| Formula | Symmetry | System | Functional | Remark | Result | expt. |
|---|---|---|---|---|---|---|
| monoclinic Al3Cu4 | C2/m, #12 | - | PET-MAD-S 1.6 (machine-learned potential) | doubtful: it relaxed to a cell whose proportions differ from the given one's by over 8% | shear modulus (Hill average) 36.51 GPa; Young's modulus (Hill average) 99.13 GPa; energy relative to the Immm structure 7.12 meV/atom; Poisson's ratio (Hill average) 0.358; longitudinal speed of sound in a polycrystal 5.159 km/s; transverse speed of sound in a polycrystal 2.429 km/s | - |
| triclinic AlAgClBr3 | P1, #1 | - | PET-MAD-S 1.6 (machine-learned potential) | - | shear modulus (Hill average) 3.53 GPa; Young's modulus (Hill average) 9.22 GPa; Poisson's ratio (Hill average) 0.307; longitudinal speed of sound in a polycrystal 1.901 km/s; transverse speed of sound in a polycrystal 1.003 km/s; elastic Debye temperature 104.7 K | - |
| tetragonal TiHf2Mg2 | I4/mmm, #139 | - | PET-OMat-S (machine-learned potential) | - | shear modulus (Hill average) 36.59 GPa; Young's modulus (Hill average) 92.33 GPa; elastic constant C11 147.2 GPa; elastic constant C12 20.83 GPa; elastic constant C13 42.69 GPa; elastic constant C33 84.48 GPa | - |
| Co3CuAg4 | P4/mmm | - | SevenNet-0 (machine-learned potential) | - | shear modulus (Hill average) 31.85 GPa; Young's modulus (Hill average) 87.09 GPa; elastic constant C11 208.7 GPa; elastic constant C12 46.68 GPa; elastic constant C13 83.14 GPa; elastic constant C33 143.4 GPa | - |
| tetragonal Pd2Fe5Cr | I4/mmm, #139 | - | DFT-PBEsol | doubtful | shear modulus (Hill average) 102.9 GPa; Young's modulus (Hill average) 257.8 GPa; elastic constant C11 243.2 GPa; elastic constant C12 122.1 GPa; elastic constant C13 140.2 GPa; elastic constant C33 284.9 GPa | - |
| orthorhombic Cd3STe2 | Imm2, #44 | - | PET-OMAD-S (machine-learned potential) | - | shear modulus (Hill average) 14.68 GPa; Young's modulus (Hill average) 39.74 GPa; Poisson's ratio (Hill average) 0.354; longitudinal speed of sound in a polycrystal 3.395 km/s; transverse speed of sound in a polycrystal 1.616 km/s; elastic Debye temperature 172.7 K | - |
| monoclinic BiCdPb3 | P21/m, #11 | - | SevenNet-l3i5 (machine-learned potential) | doubtful: it relaxed to a cell whose proportions differ from the given one's by over 8% | shear modulus (Hill average) 2.92 GPa; Young's modulus (Hill average) 8.49 GPa; Poisson's ratio (Hill average) 0.454; longitudinal speed of sound in a polycrystal 1.849 km/s; transverse speed of sound in a polycrystal 0.538 km/s; elastic Debye temperature 58.10 K | - |
| tetragonal In3CuAg12 | P4/mmm, #123 | - | PET-OMAD-S (machine-learned potential) | - | shear modulus (Hill average) 26.83 GPa; Young's modulus (Hill average) 73.98 GPa; elastic constant C11 122.0 GPa; elastic constant C12 92.49 GPa; elastic constant C13 91.08 GPa; elastic constant C33 122.1 GPa | - |
| Bi2InS4I | C2/m | - | PET-MAD-S 1.6 (machine-learned potential) | - | shear modulus (Hill average) 18.69 GPa; Young's modulus (Hill average) 45.90 GPa; Poisson's ratio (Hill average) 0.228; longitudinal speed of sound in a polycrystal 2.969 km/s; transverse speed of sound in a polycrystal 1.762 km/s; elastic Debye temperature 193.2 K | - |
| orthorhombic Au2Mg5Ba | Immm, #71 | - | MACE-MPA-0 (machine-learned potential) | - | shear modulus (Hill average) 19.95 GPa; Young's modulus (Hill average) 50.59 GPa; Poisson's ratio (Hill average) 0.268; longitudinal speed of sound in a polycrystal 3.427 km/s; transverse speed of sound in a polycrystal 1.929 km/s; elastic Debye temperature 217.7 K | - |
| cubic HfO2 | Fm-3m, #225 | at the lattice parameters of NpO2 | rVV10+U | - | shear modulus (Hill average) 39.35 GPa; Young's modulus (Hill average) 101.3 GPa; elastic constant C11 298.7 GPa; elastic constant C12 -29.99 GPa; elastic constant C44 5.82 GPa | unstrained HfO2 (P21/c): shear modulus 109.2 GPa (powder, sonic resonance at room temperature); unstrained HfO2 (monoclinic, P21/c): Young's modulus 240 GPa (298 K) |
| monoclinic Pb2Mg2P3As | C2, #5 | - | DFT-PBEsol | - | shear modulus (Hill average) 20.79 GPa; Young's modulus (Hill average) 54.87 GPa; Poisson's ratio (Hill average) 0.320; longitudinal speed of sound in a polycrystal 4.012 km/s; transverse speed of sound in a polycrystal 2.066 km/s | - |
| cubic Fe2ZrGe | Fm-3m, #225 | - | SevenNet-0 (machine-learned potential) | - | shear modulus (Hill average) 27.54 GPa; Young's modulus (Hill average) 78.52 GPa; elastic constant C11 203.7 GPa; elastic constant C12 162.4 GPa; elastic constant C44 33.40 GPa; Poisson's ratio (Hill average) 0.426 | - |
| tetragonal AgMo4 | I4/m, #87 | - | EAM (force field) | - | shear modulus (Hill average) 98.91 GPa; Young's modulus (Hill average) 253.2 GPa; elastic constant C11 315.6 GPa; elastic constant C12 119.1 GPa; elastic constant C13 128.3 GPa; elastic constant C33 343.1 GPa | - |
| hexagonal Bi2ZnHf6 | P-62m, #189 | - | SevenNet-0 (machine-learned potential) | - | shear modulus (Hill average) 20.50 GPa; Young's modulus (Hill average) 57.56 GPa; elastic constant C11 126.4 GPa; elastic constant C12 84.72 GPa; elastic constant C13 92.28 GPa; elastic constant C33 106.6 GPa | - |
| rhombohedral Pd3O8 | R-3, #148 | - | MACE-MPA-0 (machine-learned potential) | - | shear modulus (Hill average) 31.84 GPa; Young's modulus (Hill average) 85.14 GPa; elastic constant C11 158.3 GPa; elastic constant C12 81.89 GPa; elastic constant C13 54.49 GPa; elastic constant C33 108.9 GPa | - |
| orthorhombic V3Ge | Cmcm, #63 | - | PET-OMAD-S (machine-learned potential) | - | shear modulus (Hill average) 84.42 GPa; Young's modulus (Hill average) 218.9 GPa; Poisson's ratio (Hill average) 0.297; longitudinal speed of sound in a polycrystal 6.390 km/s; transverse speed of sound in a polycrystal 3.436 km/s; elastic Debye temperature 484.6 K | V3Ge (Pm-3n): Debye temperature 430 K (calorimetric, T³ term of the low-temperature heat capacity) |
| In2Al4As3P3 | P3m1 | - | PET-OMAD-S+D3(BJ) (machine-learned potential) | - | shear modulus (Hill average) 32.85 GPa; Young's modulus (Hill average) 85.78 GPa; elastic constant C11 124.0 GPa; elastic constant C12 52.13 GPa; elastic constant C13 42.54 GPa; elastic constant C33 139.5 GPa | - |
| Ag2CdGeTe3S | Cm | Cm order with 50% unlike pairs | PET-OMat-S (machine-learned potential) | - | shear modulus (Hill average) 13.11 GPa; Young's modulus (Hill average) 35.39 GPa; highest zone-centre vibration of the computed cell 332.8 cm⁻¹; energy relative to the P1 order with 67% unlike pairs 3.318 meV/atom; Poisson's ratio (Hill average) 0.350; longitudinal speed of sound in a polycrystal 3.203 km/s | - |
| VNi5As | P4/mmm | - | DFT-PBEsol | - | shear modulus (Hill average) 64.54 GPa; Young's modulus (Hill average) 174.7 GPa; elastic constant C11 249.6 GPa; elastic constant C12 177.9 GPa; elastic constant C13 172.7 GPa; elastic constant C33 247.3 GPa | - |
| trigonal AlGa7Te3Se5 | P3m1, #156 | - | MACE-MPA-0+D3(BJ) (machine-learned potential) | - | shear modulus (Hill average) 18.89 GPa; Young's modulus (Hill average) 47.78 GPa; elastic constant C11 74.32 GPa; elastic constant C12 22.49 GPa; elastic constant C13 17.52 GPa; elastic constant C33 48.64 GPa | - |
| rhombohedral ZrPbN2 | R-3m, #166 | at the lattice parameters of CaZrN2 | PET-OMAD-S (machine-learned potential) | - | shear modulus (Hill average) 104.2 GPa; Young's modulus (Hill average) 273.5 GPa; elastic constant C11 379.6 GPa; elastic constant C12 157.5 GPa; elastic constant C13 186.5 GPa; elastic constant C33 368.4 GPa | - |
| rhombohedral Bi2MgK2Rb2 | R-3m, #166 | - | MACE-MPA-0 (machine-learned potential) | - | shear modulus (Hill average) 3.88 GPa; Young's modulus (Hill average) 10.42 GPa; elastic constant C11 17.32 GPa; elastic constant C12 8.53 GPa; elastic constant C13 6.98 GPa; elastic constant C33 19.96 GPa | - |
| trigonal Ga2V4GeC | P-3m1, #164 | - | SevenNet-l3i5 (machine-learned potential) | - | shear modulus (Hill average) 43.99 GPa; Young's modulus (Hill average) 121.2 GPa; elastic constant C11 204.9 GPa; elastic constant C12 130.9 GPa; elastic constant C13 141.4 GPa; elastic constant C33 274.2 GPa | - |
| black orthorhombic PbCsI3 | - | - | PET-MAD-S 1.6 (machine-learned potential) | - | shear modulus (Hill average) 6.67 GPa; Young's modulus (Hill average) 17.10 GPa; Poisson's ratio (Hill average) 0.283; longitudinal speed of sound in a polycrystal 2.059 km/s; transverse speed of sound in a polycrystal 1.133 km/s; elastic Debye temperature 104.9 K | - |
| orthorhombic Pd3CuIr4 | Fmm2, #42 | - | PET-OMat-S (machine-learned potential) | - | shear modulus (Hill average) 83.96 GPa; Young's modulus (Hill average) 226.2 GPa; Poisson's ratio (Hill average) 0.347; longitudinal speed of sound in a polycrystal 4.659 km/s; transverse speed of sound in a polycrystal 2.256 km/s; elastic Debye temperature 309.6 K | - |
| tetragonal Al4CoCr3 | P4/mmm, #123 | - | PET-OMat-S (machine-learned potential) | - | shear modulus (Hill average) 75.32 GPa; Young's modulus (Hill average) 187.7 GPa; elastic constant C11 188.2 GPa; elastic constant C12 76.42 GPa; elastic constant C13 104.0 GPa; elastic constant C33 164.3 GPa | - |
| tetragonal CuPd6Fe | P4/mmm, #123 | - | EAM (force field) | - | shear modulus (Hill average) 54.31 GPa; Young's modulus (Hill average) 148.6 GPa; elastic constant C11 228.9 GPa; elastic constant C12 167.4 GPa; elastic constant C13 166.9 GPa; elastic constant C33 228.0 GPa | - |
| tetragonal Sn2SeO5 | P-421c, #114 | - | SevenNet-0 (machine-learned potential) | - | shear modulus (Hill average) 9.29 GPa; Young's modulus (Hill average) 23.08 GPa; elastic constant C11 18.33 GPa; elastic constant C12 8.37 GPa; elastic constant C13 12.19 GPa; elastic constant C33 47.10 GPa | - |
| CoNi3Ge2Si2 | Pm | - | MACE-MPA-0 (machine-learned potential) | - | shear modulus (Hill average) 71.59 GPa; Young's modulus (Hill average) 186.2 GPa; Poisson's ratio (Hill average) 0.300; longitudinal speed of sound in a polycrystal 5.933 km/s; transverse speed of sound in a polycrystal 3.171 km/s; elastic Debye temperature 451.7 K | - |
| Zr2IrPd3Si4 | P-4m2 | - | PET-OMat-S (machine-learned potential) | - | shear modulus (Hill average) 49.70 GPa; Young's modulus (Hill average) 135.6 GPa; elastic constant C11 228.6 GPa; elastic constant C12 146.0 GPa; elastic constant C13 135.1 GPa; elastic constant C33 213.3 GPa | - |
| BaAuZn2Ga | I4mm | - | MACE-MPA-0 (machine-learned potential) | - | shear modulus (Hill average) 17.31 GPa; Young's modulus (Hill average) 46.03 GPa; elastic constant C11 75.30 GPa; elastic constant C12 20.87 GPa; elastic constant C13 39.31 GPa; elastic constant C33 56.03 GPa | - |